## BeCu2SiS3Se (Cm, no. 8)
r²SCAN results
atomic volume: 17.3 Å³ per atom

## CaMg3Ge8 (R-3m)
HISS results
atomic volume: 21.5 Å³ per atom

## hexagonal cadmium selenide, at p = 2 GPa
Stillinger-Weber (force field) results
atomic volume: 26.7 Å³ per atom
experiment: CdSe (P63mc) at ambient pressure: volume = 28.05 Å³/atom (diffraction)

## CdSbO2F (P2_1/m, no. 11), biaxially strained by -0.5% in the (100) plane
r²SCAN+D3(BJ) results
atomic volume: 15.2 Å³ per atom

## CdSiGeO5 (C2/c, no. 15)
GGA-PBEsol results
atomic volume: 10.6 Å³ per atom

## ordered Mg0.5Cd0.5S (R3m, no. 160), +1% axial strain in the [0001] direction
PET-OMat-S+D3(BJ) (machine-learned potential) results
atomic volume: 23.8 Å³ per atom

## Pt3V (Pm-3m, no. 221)
PET-OMat-S (machine-learned potential) results
atomic volume: 15.0 Å³ per atom
experiment: volume = 14.59 Å³/atom (diffraction)

## AlIn2BAs4 (Amm2, no. 38), biaxially strained by +1.5% in the (001) plane
r²SCAN0 results
atomic volume: 22.9 Å³ per atom

## BaAgBr6 (R-3m)
GGA-PBEsol results
atomic volume: 30.3 Å³ per atom

## Al4GeHfO10 (Amm2), at 5 GPa
PET-MAD-S 1.6 (machine-learned potential) results
atomic volume: 10.2 Å³ per atom

## Ti4As5 (I4/m, no. 87)
PET-OMat-S (machine-learned potential) results
atomic volume: 18.5 Å³ per atom

## zinc-blende ZnS
Stillinger-Weber (force field) results
atomic volume: 19.7 Å³ per atom
experiment: volume = 19.78 Å³/atom (diffraction)

## chalcopyrite MgSnAs2 (I-42d)
r²SCAN results
atomic volume: 27.6 Å³ per atom

## Sr4Te3 (R-3m), at 1.5 GPa
LC-ωPBE results
atomic volume: 38.8 Å³ per atom

## V3NbCo4 (I4/mmm, no. 139)
HSE06 results
atomic volume: 11.9 Å³ per atom

## HgMgGe2As3P (P1, no. 1)
PET-OMAD-S+D3(BJ) (machine-learned potential) results
atomic volume: 23.3 Å³ per atom

## Sr3Mg2CoO6 (C2)
rigid-ion Morse (force field) results
atomic volume: 15.7 Å³ per atom

## In3AlN4 (R3m)
HSE06 results
atomic volume: 14.2 Å³ per atom

## ordered GeSe0.5Te0.5 (R-3m, no. 166)
HSE06 results
atomic volume: 24.2 Å³ per atom

## In2Se5 (I4/m)
MACE-MPA-0 (machine-learned potential) results
atomic volume: 30.6 Å³ per atom

## Ba3GeS4O (R3m, no. 160)
HSE06 results
atomic volume: 28.8 Å³ per atom

## Ra4Sr2Se5S (C2/m)
r²SCAN results
atomic volume: 36.5 Å³ per atom

## cubic SnRuMn2 (F-43m, no. 216)
GGA-PBEsol results
remark: doubtful
atomic volume: 14.0 Å³ per atom

## Si (P21/m), at 8 GPa
r²SCAN results
atomic volume: 19.2 Å³ per atom
experiment: Si (Fd-3m) at ambient pressure: volume = 20.02 Å³/atom (298 K, diffraction)